According to DFT (PBEsol), cadmium diphosphide (space group Pna21) (under 1 GPa) has a volume per atom of 22.4 Å³ per atom. As measured, CdP2 (Pna21) at ambient pressure has a volume of 23.07 Å³/atom (diffraction).

According to r2SCAN meta-GGA, Ga7AlSe5S3 (space group P3m1) has a computed band gap of 1.70 eV.

At the r²SCAN+D3(BJ) level, Hf2Pt2S3Se5 (space group P3m1) shows a lattice parameter a of 3.670 Å, a lattice parameter c of 23.02 Å, a D_calc of 7.657 g cm⁻³, a nearest-neighbor distance averaged over all atoms of 2.524 Å, a shortest Pt–neighbor distance in the first coordination shell of 2.427 Å and a maximum first-shell bond length around platinum of 2.501 Å.

At the DFT (PBEsol) level, AgInTe2 (space group I-42d) shows a B_0 of 45 GPa. In the lab, it shows a bulk modulus of 29.6 GPa (chalcopyrite).

According to r2SCAN meta-GGA, FeRhNi4 (space group Amm2) has a net magnetic moment μ of 1.12 μB/atom.

At the HISS+SOC level, CBr4 (space group I-42m) (at 1 GPa) shows an electron effective mass m* of 1.05 m_e.

At the r2SCAN meta-GGA level, TaGe (space group F-43m) shows a D_calc of 8.570 g cm⁻³, a nearest-neighbor distance averaged over all atoms of 2.518 Å, a lattice parameter a of 5.814 Å and a min. NN distance for Ta of 2.518 Å.

According to PET-MAD-S 1.6 (machine-learned potential), ScF3 (space group P63/mmc) has a volume per atom of 9.9 Å³ per atom. Experimentally, ScF3 (Pm-3m) has a volume of 16.15 Å³/atom (300 K, diffraction).

At the r2SCAN meta-GGA level, dichromium boride (space group Fddd) shows a volume per atom of 9.2 Å³ per atom. Experiment gives Cr2B (I4/mcm) a volume of 9.67 Å³/atom (diffraction).

At the DFT (PBEsol) level, Rb2NiBr5 (space group I4mm) shows a volume per atom of 32.6 Å³ per atom.

At the DFT (PBEsol) level, IrCo3 (space group Imm2) (under biaxial strain of -0.8% in the (001) plane) shows a volume per atom of 11.4 Å³ per atom.

According to DSH, Zr2N2O (space group I4/mmm) has a computed band gap of 3.32 eV.

According to PET-OMat-S (machine-learned potential), Al7P6Sb (space group Cm) (ε = +1.5% along [010], all other strain components zero) has an energy relative to the unstrained structure of 1.950 meV/atom and a uniaxial normal stress (compression negative) of 1.894 GPa.

According to HSE06 hybrid DFT, MnNiAl2 (space group P4/mmm) (remark: doubtful; without LO-TO splitting) has a maximum zone-center phonon frequency (no LO-TO splitting) of 311 cm-1.

At the HSE06 hybrid DFT level, MnFeCo3Ni3 (space group Cccm) shows a computed band gap of 0.00 eV.

According to HSE06 hybrid DFT, Ni3Zn3Ga2 (space group Pmmm) has a Debye temperature Θ_D from the average sound velocity of 342.0 K.

According to MACE-MPA-0 (machine-learned potential), Ti2Co4GaAl (space group P4/mmm) has an elastic constant C44 of 98.77 GPa, a Poisson's ratio (Voigt–Reuss–Hill average) of 0.321, a longitudinal acoustic velocity (polycrystalline average) of 6.117 km s⁻¹, a transverse elastic wave velocity in the polycrystal of 3.139 km s⁻¹ and a Debye temperature Θ_D from the average sound velocity of 452.3 K.

According to r2SCAN meta-GGA, RbSmO2 (space group R-3m) (-1.5% axial strain in the [0001] direction) has a density of states N(E) averaged over approximately E_F ± 0.2 eV of 1.319 states/eV per atom, an average electron speed at the Fermi level of 0.248 10⁵ m/s, a spin polarization near the Fermi level of 100 % and a max. atomic spin moment m_s of 4.882 μ_B.

According to r2SCAN meta-GGA, CsZnP (space group P-6m2) (-2.4% uniaxial strain along [1-100]) (remark: doubtful) has an electron effective mass m* of 0.58 m_e.

At the DFT (PBEsol) level, In2Al2B3N7 (space group Imm2) shows a Debye temperature Θ_D from the average sound velocity of 765.0 K.

According to HSE06+D3, C4H8N3O4P (space group P1) (under 1.5 GPa) has a lattice parameter a of 4.500 Å, a b-axis lattice constant of 6.171 Å, a lattice parameter c of 6.449 Å, a D_calc of 1.833 g cm⁻³, a nearest-neighbor distance averaged over all atoms of 1.154 Å and a shortest P–neighbor distance in the first coordination shell of 1.389 Å. Measurements on C4H8N3O4P (P1) find a = 4.562, b = 6.474, c = 6.593 Å (single crystal, 293 K, single-crystal X-ray diffraction, on the paper's own axes).

At the DFT (PBEsol) level, CaAgPb2 (space group P4/nmm) shows a D_calc of 9.089 g cm⁻³, a nearest-neighbor distance averaged over all atoms of 3.103 Å, a lattice parameter a of 4.675 Å, a lattice parameter c of 9.404 Å and a d_avg (Pb site to first-shell neighbours) of 3.356 Å.

At the WC level, Sc3As2Te (space group P63/mmc) shows a density of states N(E) averaged over approximately E_F ± 0.4 eV of 0.319 states/eV per atom.

At the DFT (PBEsol) level, Cd2Hg2ZnSe5 (space group I-4m2) (+1% uniaxial strain along [001]) shows a volume per atom of 27.4 Å³ per atom.